PBE+D3(BJ) run on orthorhombic CdHg3I8 (space group Pmm2, orthorhombic) finished: computed band gap Eg = 1.22 eV
PBE0 run on monoclinic Al6SbP2As3 (space group Cm, monoclinic) finished: computed band gap Eg = 2.64 eV
r2SCAN run on theta-Al2O3, (1 0 0)-oriented surface, 17.4 Å slab finished: computed band gap Eg = 5.23 eV; vs expt.: bulk Al2O3 (θ, C2/m): band gap = 7.4 eV
PBEsol run on BaS, film with its surfaces parallel to the (110) planes, ~11 Å thick finished: computed band gap Eg = 1.59 eV
PBEsol run on double perovskite Sr2MgWO6 (space group I4/m, tetragonal), (1 0 0)-oriented surface, 8.3 Å slab finished: computed band gap Eg = 1.84 eV; vs expt.: bulk Sr2MgWO6 (I4/m): band gap = 3.6 eV (powder, diffuse reflectance)
PBE run on tetragonal Be2TeSe (space group P-4m2, tetragonal) finished: computed band gap Eg = 1.84 eV
HSE06@PBE run on β-GaN finished: computed band gap Eg = 3.02 eV; vs expt.: band gap = 3.3 eV (zincblende, 0 K, direct)
rev-vdW-DF2 run on rhombohedral SnTe (space group R-3m, rhombohedral) finished: computed band gap Eg = 0.00 eV; vs expt.: SnTe (Fm-3m): band gap = 0.18 eV
PBEsol run on GeSiO4 (space group C2) finished: computed band gap Eg = 4.09 eV
r2SCAN run on monoclinic ZrSnS2Se2 (space group Pm, monoclinic), 2D sheet, 2L (remark: doubtful: the gap is so narrow that the bands may be crossed or inverted) finished: computed band gap Eg = 0.03 eV
HSE06 run on PtTeSe, 2D sheet finished: computed band gap Eg = 1.53 eV
PBEsol run on orthorhombic TiV3O8 (space group Immm, orthorhombic), (0 1 0)-oriented surface, 9.7 Å slab finished: computed band gap Eg = 0.00 eV